Calculated properties

Calculations on the K<sub>3</sub>F<sub>2</sub>Br(100) surface (No. 71) (d<sub>slab</sub> = 8.5 Å) with WC yield a computed smallest direct gap of 4.285 eV.

Calculations on Ta<sub>4</sub>VTiHf<sub>2</sub>Ge<sub>4</sub> (No. 38) with r2SCAN yield a density of 11.65 g/cm³, a mean distance to the nearest neighbour of 2.684 Å, a lattice constant a of 5.398 Å, a lattice constant b of 5.398 Å, a lattice constant c of 14.39 Å and a mean distance from Ti to its 5 nearest neighbours of 2.735 Å.

Calculations on Sn3Pt2S10 (C2/m) with rVV10 yield a computed widest gap near the Fermi level of 1.000 eV and a computed gap between filled and empty levels of 1.000 eV.

With MACE-MPA-0 (machine-learned potential), we obtain for Bi substituting for Te in ZrNbSe2Te2 (P2/m) (1 in 8) (remark: doubtful: it includes the strain energy of another functional's geometry) a substitution energy of 1.16 eV.

With PBEsol, we obtain for the VZr<sub>4</sub>CN<sub>4</sub>(110) surface (No. 107) (d<sub>slab</sub> = 6.8 Å) a surface energy of 1.42 J/m2.

Calculations on neutral Mo on the Ti site in BiMoTi<sub>2</sub> (No. 123) (supercell size: 32 atoms) with optB86b-vdW yield a density of states within about 0.4 eV of the Fermi level of 0.796 states/eV per atom.

Calculations on the SrPS<sub>4</sub>(010) surface (No. 2) (d<sub>slab</sub> = 12.7 Å) with HSE12 yield a computed smallest direct gap of 3.834 eV.

With PBEsol, we obtain for NiAuCu2Zn4 (R-3m) a density of states within about 0.4 eV of the Fermi level of 0.291 states/eV per atom.

With PBEsol, we obtain for a neutral Cs monovacancy (site 1 of 2) in Cs<sub>2</sub>SeS<sub>2</sub> (No. 36) (supercell size: 40 atoms) a net spin moment of the cell of 0.997 μB and a largest spin moment on one atom of 0.089 μB.

Calculations on Cr<sub>2</sub>V (No. 63) with r2SCAN-L (remark: doubtful: it includes the strain energy of another functional's geometry) yield a formation energy of -0.04 eV/atom.

As measured, CuBS2 (I-42d) has an optical gap of 3.61 eV (at an unstated temperature, by diffuse reflectance, on a powder). Calculations on an As substitutional on Cu in chalcopyrite CuBS<sub>2</sub> (1/10 substitution) with revPBE0 yield a computed widest gap near the Fermi level of 2.396 eV and a computed gap between filled and empty levels of 2.396 eV.

Calculations on the (110) surface of MgSc3In2 (P4/mmm) (5.0 Å film) with PBEsol yield a computed band gap of 0.00 eV.

Calculations on a neutral Ge monovacancy (5-fold site) in ordered Zr<sub>0.5</sub>Ti<sub>0.5</sub>GeO<sub>4</sub> (No. 8) (supercell size: 36 atoms) with PBEsol yield a net spin moment of the cell of 4 μB and a largest spin moment on one atom of 0.775 μB.

With HSE06, we obtain for a (10-11) film of Al<sub>7</sub>Ta<sub>6</sub> (approximately 13 Å thick, with Si on the outermost Al sites) a computed band gap of 0.00 eV.

Calculations on Al<sub>2</sub>SiSe (No. 122) with PBEsol yield a mean electron effective mass of 0.35 m_e.

With HSE06, we obtain for the Mn<sub>2</sub>NbHf(110) surface (No. 123) (d<sub>slab</sub> = 4.3 Å) a net magnetic moment of 1.07 μB/atom.